Task: estimate the PBE result for tetragonal indium [I4/mmm].
Answer: cell volume per atom 27.5 Å³/atom
In the lab, In (I4/mmm) shows a volume of 25.49 Å³/atom (diffraction).

Task: estimate the PBE result for a neutral C vacancy defect (Vac_C) (site 2 of 3) in a sheet of Pb3Si2C3 (32-site supercell) (remark: doubtful).
Answer: workfunction 4.09 eV

Q: What does r²SCAN+D3(BJ) give for tetragonal Li5LaSi4 [P4/m] (remark: doubtful)?
A: The mean density of states in a window of roughly ±0.4 eV centred on E_F is 0.344 states/eV per atom.

Task: estimate the PBEsol result for ThRhAl [P-62m].
Answer: mean density of states in a window of roughly ±0.4 eV centred on E_F 0.656 states/eV per atom

Task: estimate the PBE0@PBE result for the (10-10) surface of wurtzite GaAs [P63mc] (13.9 Å film).
Answer: calculated band gap 2.12 eV
Experiment gives GaAs (phase not stated) a band gap of 1.43 eV (low-temperature grown).

Task: estimate the PBE+D3(BJ) result for a 2D sheet of rhombohedral MoSTe [R3m] (1 layer thick) (remark: doubtful).
Answer: CBM depth below vacuum 3.27 eV

Q: What does r²SCAN give for a (11-20)-oriented trigonal Ge2SiC surface [P3m1] (film 3.5 angstroms in thickness)?
A: The mean nearest-neighbour distance is 1.970 Å, the slab thickness between the outermost nuclei is 2.723 Å and the min. internuclear distance is 1.842 Å.

Task: estimate the LDA result for the (100) surface of Pd2HgCoO4 [C2/m] (5.9 Å film).
Answer: E_surf 1.81 J m⁻²